DFT results

trigonal Hf$_2$Nb$_3$CrN$_6$ (No. 156) by DFT-PBEsol => a 3.106 Å, lattice parameter c 14.99 Å, density 10.23 g/cc, ⟨d$_{NN}$⟩ 2.169 Å
orthorhombic MnFeCo$_6$ (No. 65) by DFT-PBEsol (remark: doubtful) => a 4.910 Å, lattice constant b 13.78 Å, lattice parameter c 2.446 Å, density 9.317 g/cc, ⟨d$_{NN}$⟩ 2.439 Å
orthorhombic ZrSe$_3$ (No. 63) by r²SCAN+D3(BJ) => a 5.426 Å, lattice constant b 19.09 Å, lattice parameter c 3.759 Å, density 5.597 g/cc, ⟨d$_{NN}$⟩ 2.540 Å, smallest first-neighbour distance of zirconium 2.732 Å
B-Ta$_2$O$_5$ by DFT-HSE06 => a 12.82 Å, lattice constant b 4.874 Å, lattice parameter c 5.539 Å, density 8.721 g/cc, ⟨d$_{NN}$⟩ 1.890 Å, angle between the a and c axes of the conventional cell 103.5 deg; vs experimental value: a = 12.785, b = 4.854, c = 5.528 Å (X-ray powder diffraction, on the paper's own axes); Ta2O5 (rhombic): density = 8.2 g/cm³
MgZn2 (C2/c) by DFT-r2SCAN => a 8.490 Å, lattice constant b 4.740 Å, lattice parameter c 5.765 Å, density 5.279 g/cc, ⟨d$_{NN}$⟩ 2.723 Å, angle between the a and c axes of the conventional cell 122.7 deg; vs experimental value: MgZn2 (η', distorted Ni2In (B8_2) type, P21/m): density = 4.34 g/cm³ (density from lattice constants, precipitate in Al-Zn-Mg alloy, electron diffraction)
tetragonal Sc$_2$MnPt$_9$ (No. 123) by DFT-r2SCAN => a 3.961 Å, lattice parameter c 11.85 Å, density 16.97 g/cc, ⟨d$_{NN}$⟩ 2.785 Å
monoclinic Pb$_2$CdSnSe$_2$S$_2$ (No. 6) by DFT-r2SCAN => a 7.279 Å, lattice constant b 4.182 Å, lattice parameter c 20.34 Å, density 6.979 g/cc, angle between the a and c axes of the conventional cell 90.20 deg
fcc Cu by DFT-r2SCAN => a 3.579 Å, density 9.210 g/cc, ⟨d$_{NN}$⟩ 2.530 Å, shortest Cu nearest-neighbor distance 2.530 Å; vs experimental value: a = 3.61 Å (fcc, 298 K), density = 8.93 g/cm³ (cubic, 298 K)
orthorhombic SrAu$_2$ZnSn (No. 22), I$\bar{4}$m2 ordering by DFT-r2SCAN => a 6.279 Å, lattice constant b 6.281 Å, lattice parameter c 11.79 Å, density 9.511 g/cc, ⟨d$_{NN}$⟩ 2.862 Å
α-Ga$_4$GeO$_8$ (No. 12), -3% strain applied along the [010] axis by DFT-r2SCAN => a 12.45 Å, lattice constant b 2.921 Å, lattice parameter c 9.492 Å, density 5.658 g/cc, ⟨d$_{NN}$⟩ 1.850 Å, smallest first-neighbour distance of oxygen 1.815 Å; vs experimental value: Ga4GeO8 (C2/m): a = 12.169, b = 3.005, c = 9.414 Å (diffraction, on the paper's own axes)
monoclinic Y$_2$Re$_2$CSi$_2$ (No. 12), P = 9 GPa by DFT-r2SCAN => a 10.71 Å, lattice constant b 3.925 Å, lattice parameter c 6.787 Å, density 9.039 g/cc, ⟨d$_{NN}$⟩ 2.254 Å, smallest first-neighbour distance of silicon 2.420 Å
tetragonal Zr$_8$C$_4$O (No. 115), (001) plane strained biaxially by +0.5% by DFT-r2SCAN => a 4.659 Å, lattice parameter c 9.553 Å, density 6.356 g/cc, ⟨d$_{NN}$⟩ 2.277 Å, smallest first-neighbour distance of carbon 2.201 Å, maximum first-shell C–neighbour separation r$_{max}$ 2.335 Å